Computed values

Formula; Space group; Case; measured; Method; Result
Co2AgCu; P4mm; -; -; EAM (force field); volume 13.1 Å³ per atom
M'-type yttrium tantalate; -; neutral point defect Y_Ta, supercell of 24 atoms; -; GGA-PBE; "total magnetic moment per cell 2 Bohr magnetons; maximum local spin moment 0.597 Bohr magnetons"
L10 iron palladium; -; (110) surface, t_film = 5.7 Å; -; GGA-PBE; "⟨dNN⟩ 2.626 Å; slab thickness between the outermost nuclei 3.867 Å; shortest nearest-neighbor distance 2.587 Å"
As1 Ga4 P2 Sb1; Cm; (010) surface, t_film = 10.0 Å; -; GGA-PBEsol; ionization potential (IP) 4.98 eV
GeCu2O4; Fddd; -; GeCu2O4 (I41/amd): ordered moment 0.89 μB (for Cu, 2 K, neutron powder diffraction); PBE+D3; maximum local spin moment 0.683 Bohr magnetons
Al2 Ga2 Ge1 O8; C2/m; -; -; WC; "theoretical largest Eg near the Fermi energy 2.972 eV; theoretical energy of the lowest unoccupied state relative to the highest occupied state 2.972 eV"
rock-salt zinc(II) oxide; Fm3̄m; -; ZnO (wurtzite, P63mc): band gap 3.37 eV (bulk); GGA-PBE; theoretical direct gap Eg,dir 1.917 eV
Al1 In1 P1 Sb1; P3m1; -; -; LDA; volume 26.4 Å³ per atom